Computed values

We ran DFT-PBE on CoNiSi₄ (R-3m, no. 166) ((10-10)-plane biaxial strain: +1%) and found that its lattice constant a is 3.789 Å, its lattice constant c is 37.77 Å, its density is 4.835 g/cm³, its mean distance to the nearest neighbour is 2.309 Å, its shortest distance from Co to its first shell of neighbours is 2.281 Å and its longest distance from Co to its first shell of neighbours is 2.353 Å. When a sheet of GaSbSe3 is calculated with DFT-PBE, the lattice constant a is 3.854 Å, the lattice constant b is 5.719 Å, the mean distance to the nearest neighbour is 2.701 Å, the height between the outermost atoms is 8.230 Å, the shortest distance from Se to its first shell of neighbours is 2.634 Å and the longest distance from Se to its first shell of neighbours is 2.931 Å. We ran DFT (r2SCAN) on YScTa2O8 (P2) (+1.5% biaxial strain in the (010) plane, other dimensions held) (remark: doubtful) and found that its energy relative to the unstrained cell is 6.732 meV/atom. We ran GFN1-xTB (tight binding) on Pb₃SnSe₄ (P4/mmm, no. 123) and found that its volume is 25.0 Å³/atom. When Hf₂TiVO₈ (Cm, no. 8) (ε_[001] = -1.5%, uniaxial) is calculated with DFT (r2SCAN), the net magnetic moment is 0.08 μB/atom. When CsRb₅Au₂Ge₈ (Pmm2, no. 25) ((001)-plane biaxial strain: -0.8%) is calculated with SevenNet-l3i5+D3(BJ) (machine-learned potential), the volume is 32.2 Å³/atom. We ran GFN1-xTB (tight binding) on ordered Ge₀.₁Si₀.₉ (I-4, no. 82) (remark: doubtful) and found that its mean electron effective mass is 0.37 m_e. We ran SevenNet-l3i5 (machine-learned potential) on Cr5P4I4 (P3m1) and found that its formation energy is -0.13 eV/atom. When EuBi₂O₄Br (P4/mmm, no. 123) is calculated with PET-OMat-S (machine-learned potential), the volume is 18.5 Å³/atom. Measurements on it find a volume of 17.46 Å³/atom (diffraction). When AuCu3-type ScGa₃ is calculated with DFT-PBEsol, the density of states within about 0.2 eV of the Fermi level is 0.451 states/eV per atom and the mean Fermi velocity is 5.987 10⁵ m/s. We ran DFT (LDA) on CrPdOSe (Pm) (-0.8% uniaxial strain along [001]) and found that its density of states within about 0.4 eV of the Fermi level is 0.647 states/eV per atom, its largest spin moment on one atom is 1.722 μB, its energy relative to the unstrained cell is 0.626 meV/atom and its uniaxial stress, positive in tension is -1.757 GPa. We ran DFT-PBEsol on Ti₂SiTe₆ (C2/m, no. 12) ((001)-plane biaxial strain: -1%) and found that its density of states within about 0.2 eV of the Fermi level is 0.461 states/eV per atom. We ran PET-OMat-S (machine-learned potential) on SnC (Pmma, no. 51) and found that its volume is 18.7 Å³/atom. When rock-salt TiC (Fm-3m, no. 225) is calculated with PBE+SOC, the density of states within about 0.2 eV of the Fermi level is 0.147 states/eV per atom, the shear modulus (Hill average) is 178.8 GPa, the Young's modulus (Hill average) is 433.8 GPa, the elastic constant C11 is 513.2 GPa, the elastic constant C12 is 121.0 GPa and the elastic constant C44 is 168.2 GPa. Experimentally, it has a shear modulus of 188.51 GPa, a Young's modulus of 448 GPa (298 K), a C11 of 512 GPa (single crystal), a C12 of 110 GPa (single crystal) and a C44 of 177 GPa (single crystal). We ran DFT (LDA) on FeMnB₈ (P2/m, no. 10) (remark: doubtful: it includes the strain energy of another functional's geometry) and found that its formation energy is -0.29 eV/atom. We ran hybrid DFT (HSE06) on ordered W₀.₅Mo₀.₅Se₂ (P-6m2, no. 187) and found that its calculated band gap is 1.25 eV. In the lab, W0.5Mo0.5Se2 (monolayer, P63/mmc) shows an optical gap of 1.57 eV (monolayer, 300 K, photoluminescence). We ran AM05 on SiC (R-3m, no. 166) (ε_[11-20] = +1.6%, uniaxial) and found that its lowest optical phonon at the zone centre (negative if imaginary) is 191.4 cm⁻¹. When cubic Mg₂Si is calculated with hybrid DFT (HSE06), the calculated smallest direct gap is 2.607 eV. Measurements on it find a smallest direct gap of 2.17 eV (roughly, at 77 K, by reflectivity). When ScBN₂ (Pmmn, no. 59) (lattice fixed to that of AlBN₂) is calculated with rev-vdW-DF2, the hole mass (harmonic mean over directions) is 0.740 m_e. We ran DFT-PBE on ScCoO₃ (P4mm, no. 99) (3 GPa) and found that its density of states within about 0.2 eV of the Fermi level is 0.405 states/eV per atom and its largest spin moment on one atom is 1.616 μB. We ran DFT (r2SCAN) on CuSbTeSe (R3m, no. 160) and found that its density is 6.110 g/cm³, its mean distance to the nearest neighbour is 2.680 Å, its lattice constant a is 4.133 Å, its lattice constant c is 21.60 Å and its mean distance from the Cu site to its 6 nearest neighbours is 2.774 Å. When elpasolite Cs₂NaInCl₆ ((001)-plane biaxial strain: +0.8%) is calculated with optB88-vdW, the calculated band gap is 2.84 eV. In experiments on unstrained Cs2NaInCl6 (Fm-3m), the optical gap is 4.9 eV (powder, UV-vis absorption). When double perovskite Cs2CuBiCl6 (Fm-3m) is calculated with DFT-PBEsol, the density is 4.480 g/cm³, the mean distance to the nearest neighbour is 2.730 Å, the lattice constant a is 10.37 Å and the mean distance from the Bi site to its 6 nearest neighbours is 2.718 Å. We ran DFT-PBE on Ba3ZrTi2O9 (Amm2) (+1% biaxial strain in the (100) plane) and found that its mean electron effective mass is 0.87 m_e.